Simulation summary

Q: What does ωB97X-D3(BJ) give for gaseous NbF5(PH3) (name: pentafluoro(phosphine)niobium)?
A: The zero-point energy is 1.057 eV.

Task: estimate the r2SCAN on r2SCAN+rVV10 geometries result for a C atom (bonded to H, 2 C and Mg; one of 2 alike) of intact adsorbed MgCp2 on clean surface of InGaZnO₄ in the amorphous phase (coverage 0.86 per nm²) (remark: one small patch, and a learned potential made the glass; partly dissociated, with a bond stretched by over 18%; at best metastable, as a reacted form is lower).
Answer: Bader charge of C (ground state) -0.34 e, Bader charge of C (with the core hole, counting its charge) -1.36 e, adsorbate's gain of Bader electrons with the core hole (which overstates the charge transfer) 0.22 and range of the initial-state C 1s shifts over the like atoms (highest less lowest) 0.34 eV

Task: estimate the r2SCAN result for a free-standing 0.37 nm thick (10-10) film of NbSi2 (space group P6222) (5 atomic layers, both faces Si-terminated and cut 0.66 Å above the next Si layer, 300 K, current along [1-210], by projection on atomic spheres).
Answer: share of the ballistic conductance (layer 1 from the top, Si) 8.0 %, share of the ballistic conductance (layer 2 from the top, Si) 3.3 %, share of the ballistic conductance (layer 3 from the top, Nb) 78.7 %, share of the ballistic conductance (layer 4 from the top, Si) 3.0 % and share of the ballistic conductance (layer 5 from the top, Si) 7.0 %

Q: What does B2GP-PLYP-D3(BJ)//ωB97X-D3(BJ) give for gaseous Fe(CO)2(NO) (name: dicarbonyl(nitrosyl)iron) (remark: not checked against measurements; a ground state's spin is unsure)?
A: The adiabatic electron affinity is 1.90 eV.

Q: What does RPBE give for Co on Ti's site in Al3Ti (space group I4/mmm) (D022 structure) (remark: it's magnetic in only some functionals)?
A: The local magnetic moment of the Co defect atom along the cell's is 0.68 μB.

Q: What does r2SCAN give for V_O near the a-Al₂O₃/bixbyite-In₂O₃(001) interface (0.1 Å into the amorphous Al2O3 from interface 1, at a site bonded to 2 Al + 2 In, Fermi level at the VBM of bixbyite In2O3, against O2 molecules) (remark: one site in one model; a nearby site is lower; a lower state of another sort isn't counted; not converged with the cell's size; a lower structure may be missing; not checked against measurements)?
A: The formation energy (charge +2) is 0.42 eV.

Task: estimate the ωB97X-D3(BJ) result for gaseous Ir(CO) (name: carbonyliridium).
Answer: Hirshfeld charge on the Ir atom 0.06 e, Hirshfeld charge on the carbonyl ligand -0.06 e, Hirshfeld spin population on the Ir atom 1.03 and Hirshfeld spin population on the carbonyl ligand -0.03

Q: What does PBEsol give for the 8-formula-unit SrTiO₃ perovskite supercell with 1 Hf substituted for Ti (stress-free, space group R3, pseudocubic axes a ≤ b ≤ c, single domain at 0 K and fixed strain) (remark: the same calculation in r2SCAN+rVV10 missed its lab check; the cell is polar, so this may be a frozen ferroelectric's response; omits the quantum motion that keeps real SrTiO3 non-polar)?
A: The mean static permittivity is 93.6, the static permittivity along a is 93.6, the static permittivity along b is 93.6 and the static permittivity along c is 93.6.

Task: estimate the DD-PBE0 on HSE06 geometries result for a substitutional oxygen impurity at the carbon site complexed with a substitutional nitrogen impurity at the carbon site in 4H-SiC (4H polytype, charge 0, spin 1/2, on the hexagonal site of C and the quasi-cubic site of C, about Cs symmetry, nucleus: Si with 3 C at 1.86 to 2.00 Å and 1 Si at 2.47 Å, 2.47 Å from the atom with the most spin) (remark: this charge is never the stable one; the isotropic part lacks core polarization).
Answer: isotropic ²⁹Si hyperfine coupling a -25.0 MHz and axial ²⁹Si hyperfine coupling b (A∥ = a + 2b) -2.07 MHz

Task: estimate the PBEsol ΔSCF on r2SCAN+rVV10 geometries result for an N atom (bonded to N, and to Si and Ti of the surface) of intact adsorbed N2O on clean C54-TiSi₂(001) (coverage 0.64 per nm²) (remark: its lab check passed, but had no case like this; the thin slab distorts; the surface is metastable, as it has a lower form; at best metastable, as a reacted form is lower).
Answer: core-level N 1s binding energy (from the Fermi level, calibrated to one measured line) 397.62 eV

Q: What does HSE06 on r2SCAN+rVV10 geometries give for polar orthorhombic (Pca21) Hf0.5Zr0.5O2 with Ce on 6.25% of the cation sites (clamped to the polar phase's (111) plane at -3% biaxial strain, in its own lowest orientation, one quasi-random Hf15Zr15Ce2O64 cell) (remark: not checked against measurements)?
A: The highest filled level relative to the polar Pca21 film's (aligned at the anions) is 0.00 eV and the lowest empty level relative to the polar Pca21 film's (aligned at the anions) is 0.00 eV.

Q: What does r2SCAN give for Pd₃Sr₂P₃ (space group Immm, no. 71) (axes a < b < c)?
A: The lattice constant a is 4.201 Å, the lattice constant b is 4.242 Å and the lattice constant c is 34.340 Å.
When it is measured, a = 4.199, b = 4.212, c = 34.227 Å (diffraction, on the paper's own axes).

Q: What does r2SCAN+rVV10 give for an O atom (in C4H9O; bonded to C, and to 3 Ru of the surface) of reacted butanal (turned into C4H9O (with H from the slab, on Ru)) on Ru(0001) fully covered with fcc-site H (coverage 0.99 per nm²) (remark: other products may be lower)?
A: The bond length O-C is 1.44 Å, the shortest bond length O-Ru (to the surface) is 2.12 Å, the longest bond length O-Ru (to the surface) is 2.17 Å and the height above the adsorbate-free surface's top heavy atom is 1.5 Å.

Q: What does ωB97M-V//ωB97X-D3(BJ) give for gaseous Rh(MeCp)⁻ (anion of: (methylcyclopentadienyl)rhodium)?
A: The ground-state spin multiplicity is 4.

Q: What does ωB97M-V/SMD//B3LYP-D4 with 12 explicit outer waters give for the aqueous equilibrium [Ge(OH)5]⁻ + H3PO4 ⇌ [Ge(HPO4)(OH)3]⁻ + 2 H2O (ligand, in any protonation state: phosphate) (remark: not checked against measurements, and ωB97M-V/SMD's mean absolute error on binding constants is 1.8 log units)?
A: The log10 of the equilibrium constant at 25 °C is 4.0 and the standard Gibbs energy of reaction at 25 °C is -22.7 kJ/mol.

Task: estimate the PBE0-D3(BJ)//ωB97X-D3(BJ) result for the gas-phase ion-pair formation e⁻ + Hf(NMe2)2(OMe) → Hf(NMe2)2⁺ + OCH3⁻ + e⁻ (remark: not checked against measurements).
Answer: thermochemical threshold energy at 0 K 9.14 eV

Q: What does HSE06 give for Ga on Sn's site next to interstitial H in rutile SnO2 (space group P42/mnm) (in its lowest form at each charge) (remark: the supercell may bias an open shell's anisotropy; not checked against measurements)?
A: The transition level above the valence band top at a hydrostatic volume change of -1.5% (+1/0) is 0.243 eV, the transition level above the valence band top at a hydrostatic volume change of +1.5% (+1/0) is 0.293 eV, the transition level above the valence band top at -2% biaxial strain in the (001) plane (+1/0) is 0.263 eV, the transition level above the valence band top at +2% biaxial strain in the (001) plane (+1/0) is 0.292 eV, the transition level above the valence band top at -1% strain under uniaxial stress along [100] in the most favourable orientation (+1/0) is 0.267 eV and the transition level above the valence band top at +1% strain under uniaxial stress along [100] in the most favourable orientation (+1/0) is 0.270 eV.

Task: estimate the B2GP-PLYP-D3(BJ)//ωB97X-D3(BJ) result for the AsI₂⁻ + O dissociation channel of electron attachment to an isolated AsOI₂ molecule (remark: not checked against measurements; a ground state's spin is unsure).
Answer: thermochemical threshold energy at 0 K 1.34 eV

Task: estimate the r2SCAN result for interstitial N in zinc-blende GaAs (space group F-43m).
Answer: distance from the N atom to its nearest neighbour, As (charge +1) 1.76 Å, distance from the N atom to its nearest neighbour, As (charge 0) 1.80 Å and distance from the N atom to its nearest neighbour, As (charge -1) 1.83 Å

Task: estimate the r2SCAN result for a Si dangling bond (backed by three Si) near the interface of Si2N2O on Si(001) (1.0 Å into the Si from interface 2, total charge 0, reaction: Si-H → bare Si + H in a nearby bond) (remark: one path at one site in one model; only H's modes are counted; the same calculation in HSE06 missed its lab check).
Answer: zero-point correction to the forward barrier (with hydrogen) -0.067 eV, zero-point correction to the forward barrier (with deuterium) -0.047 eV, zero-point correction to the reverse barrier (with hydrogen) -0.056 eV, zero-point correction to the reverse barrier (with deuterium) -0.039 eV, zero-point correction to the reaction energy (with hydrogen) -0.011 eV and zero-point correction to the reaction energy (with deuterium) -0.008 eV

Task: estimate the PBE0-D3(BJ)//ωB97X-D3(BJ) result for the gas-phase dissociative electron attachment e⁻ + Ir(Me-amd)(C2H4) → Ir(C2H4)⁻ + Me-amd (Me-amd: N,N'-dimethylacetamidinato) (remark: not checked against measurements; a ground state's spin is unsure).
Answer: thermochemical threshold energy at 0 K 2.95 eV

Task: estimate the ωB97M-V//ωB97X-D3(BJ) result for gaseous ZnMe(GeH3) (name: (germyl)(methyl)zinc).
Answer: Ge 4p share of the orbital emptied by vertical ionization 42 %, C 2p share of the orbital emptied by vertical ionization 36 %, H 1s share of the orbital emptied by vertical ionization 7 %, Ge 4s share of the orbital emptied by vertical ionization 4 %, share of the orbital emptied by vertical ionization that lies outside the free atoms' occupied shells 8 % and root-mean-square radius of the orbital emptied by vertical ionization 2.2 Å

Q: What does binary-encounter-Bethe (BEB) theory on Hartree-Fock orbitals with an ωB97M-V threshold give for gaseous SbH2Et (name: ethyldihydridoantimony) (remark: not checked against measurements)?
A: The total electron-impact ionization cross section at 70 eV is 11.0 Å², the total electron-impact ionization cross section at 100 eV is 10.4 Å², the total electron-impact ionization cross section at 200 eV is 7.80 Å², the total electron-impact ionization cross section at 500 eV is 4.40 Å² and the total electron-impact ionization cross section at 1000 eV is 2.62 Å².

Task: estimate the PBEsol on rescaled r2SCAN geometries result for cleavage fracture on a (100) plane decorated with P_Si substitutional defects in Si (space group Fd-3m, no. 227) (1.69 P per nm² or 1 per 4 primitive cells of the plane, neutral cell, cut between atomic planes 1.36 Å apart) (remark: not checked against measurements; may be of another magnetic state).
Answer: change in the relaxed work of separation per P atom (its segregation energy from the crystal to the new surface, negative if it embrittles) -1.01 eV, relative change in the relaxed work of separation (from the pure crystal's) -10.3 % and relaxed work of separation (both faces together) 2.40 J/m²

Task: estimate the r2SCAN-D4//ωB97X-D3(BJ) result for gaseous RuOBr2 (name: dibromooxoruthenium) (remark: not checked against measurements; a ground state's spin is unsure).
Answer: vertical ionization energy 9.08 eV, adiabatic ionization energy 9.07 eV, vertical electron affinity 2.50 eV and adiabatic electron affinity 2.81 eV

Q: What does rev-vdW-DF2 on r2SCAN+rVV10 geometries give for one Ar atom on free-standing monolayer h-BN with a triangular nine-atom hole (six B and three N) whose 9 rim atoms each carry one H (remark: r2SCAN+rVV10 missed its lab check on the few such cases measured)?
A: The adsorption energy (in its physisorption well, negative if bound) is -0.118 eV.

Q: What does RPBE on r2SCAN geometries give for vacancy-mediated migration of molybdenum in TaN (space group P-6m2, no. 187) (on Ta's site, paired with a vacancy of Ta) (remark: not checked against measurements; activation energies built on it missed their lab check)?
A: The migration barrier (within the (001) plane) is 3.39 eV, the upper bound on the migration barrier (in all three dimensions) is 3.65 eV and the top of the highest hop in which the guest moves (above the lowest guest-vacancy pair) is 3.39 eV.

Task: estimate the LAK on r2SCAN geometries result for an In atom (bonded to 5 O; 3.26 Å from the defect) at interstitial H (charge +1; as a hydroxyl; nearest metals In at 2.4 Å, In at 2.5 Å, In at 2.6 Å, In at 2.8 Å and In at 3.3 Å) in amorphous In-Zn oxide (In:Zn = 5:1) (remark: such values missed their lab check, which had only other elements; a learned potential made the glass).
Answer: quadrupole coupling C_Q of ¹¹⁵In 77 MHz

Task: estimate the transition-state theory on r2SCAN+rVV10 result for the reaction N-[C3H7Cl2Si]* + HfCp(NMe2)3 → N-Hf(C5H5)(NMe2)2* + [C3H7Cl2Si]NMe2 (HfCp(NMe2)3 = (cyclopentadienyl)tris(dimethylamido)hafnium) at a full inhibitor layer of trichloro(propyl)silane (bound by Si(nPr)Cl3 + H* → SiC3H7Cl2* + HCl; 2.6 per nm²), less one molecule per cell, on amorphous Si3N4 with 4.3 NH2 and 4.3 NH per nm² (1.16 nm² cell, gas at 10 Pa) (remark: not checked against measurements; from a constrained structure, not a true saddle; its edge-sharing tetrahedra may be unusually reactive; one patch of a glass that a learned potential made; the final products' energy is unknown; the slab has a lower form; with estimated vibrations).
Answer: log10 of the net rate per site in s⁻¹, ignoring competing reactions (150 °C) -44.8, log10 of the net rate per site in s⁻¹, ignoring competing reactions (250 °C) -37.6 and log10 of the net rate per site in s⁻¹, ignoring competing reactions (350 °C) -32.6

Q: What does transition-state theory on r2SCAN+rVV10 give for MoOF4 adsorbed on a full inhibitor layer of acetylacetone (enol) (bound by Hacac → C5H7O2* + ½ H2; 3.4 per nm²) on bare (100) face of TiN (1.78 nm² cell, gas at 10 Pa) (remark: not checked against measurements; each molecule is taken to wait as the bound ion; its electronic state is in doubt; the adsorbed precursor is ionized, so this holds only at about one per cell; with estimated vibrations)?
A: The log10 of the equilibrium fractional coverage by the intact molecule, ignoring reactions (400 °C) is 0.0.

Task: estimate the r2SCAN result for Pt on Ta's site in amorphous Ta36Si14N50 (mean over sites) (remark: not checked against measurements; a learned potential made the glass; the glass settled further at some sites; only 1 site gave a value; sites were chosen for an easy hop of the host's atom).
Answer: barrier to hop into a neighbouring Ta vacancy 1.51 eV

Task: estimate the ωB97X-D3(BJ) result for gaseous HfF3(NMe2) (name: (dimethylamido)trifluorohafnium).
Answer: Hf-F distance (center to ligand) 1.923 Å, Hf-N distance 2.001 Å, smallest F-Hf-F angle 108 degrees, largest F-Hf-F angle 113 degrees and F-Hf-N angle 108 degrees